Calculated properties

Ga2In3N5 [R3m] | hybrid DFT (HSE06) | calculated band gap: 1.04 eV
tetragonal BiTi2 [I4/mmm, No. 139] | hybrid DFT (HSE06) | calculated band gap: 0.00 eV
orthorhombic CTaTi [Pmmn, No. 59] | r²SCAN+rVV10 | calculated band gap: 0.00 eV
cubic Ni4ScTi [F-43m, No. 216] | AM05 | calculated band gap: 0.00 eV
cubic IrLi2Sb [F-43m, No. 216] | HSEsol | calculated band gap: 0.00 eV
white tin (tin), +0.5% uniaxial deformation along [100] | MS-B86bl | calculated band gap: 0.00 eV [lab value: unstrained Sn (I41/amd): band gap = 0 eV (a metal, no gap)]
Ga2Te3 [I41md] | hybrid DFT (HSE06) | calculated band gap: 1.71 eV [lab value: Ga2Te3 (sphalerite, F-43m): band gap = 1.35 eV (298 K)]
orthorhombic GaIn5Sb6 [C222, No. 21] | PBE0 | calculated band gap: 0.80 eV
monoclinic La2MoN6W [Pm, No. 6] | WC (remark: doubtful: the gap is so narrow that the bands may be crossed or inverted) | calculated band gap: 0.03 eV
orthorhombic Bi6Ca4O13 [Amm2, No. 38], pressure: 5 GPa | TASK | calculated band gap: 2.83 eV [lab value: Bi6Ca4O13 (Amm2) at ambient pressure: band gap = 2.82 eV (powder, diffuse reflectance)]
SrMgCu2Zn2 [P-3m1], on the lattice of SrMgAu2Zn2 | HISS | calculated band gap: 0.00 eV
orthorhombic Mo4TaW3 [Pmmm, No. 47], (100) plane strained biaxially by +1.5%, remaining dimensions unchanged | HISS | calculated band gap: 0.00 eV
Sn4Se5 [I4/m] | hybrid DFT (HSE06) | calculated band gap: 0.00 eV
orthorhombic Ag2PdSn [Amm2, No. 38], keeping the Ag2InSn lattice | HISS | calculated band gap: 0.00 eV
HfTa3CN3 [Amm2] | DFT-PBEsol | calculated band gap: 0.00 eV
trigonal Ta5W4 [P-3m1, No. 164] | hybrid DFT (HSE06) | calculated band gap: 0.00 eV